DFT results

| formula | symmetry | experiment | theory | volume per atom [Å³/atom] |
|---|---|---|---|---|
| Cs<sub>4</sub>KMg<sub>3</sub>Br<sub>12</sub> | Im-3m | - | r²SCAN+rVV10 | 33 |
| C<sub>12</sub>H<sub>25</sub>NO<sub>5</sub> | P1 | volume 8.26 Å³/atom (120 K, diffraction) | r²SCAN+rVV10 | 8 |
| CaScHf<sub>2</sub>N<sub>4</sub> | Imma | - | r2SCAN | 12 |
| KMnIrO<sub>6</sub> | P312 | - | r2SCAN | 15 |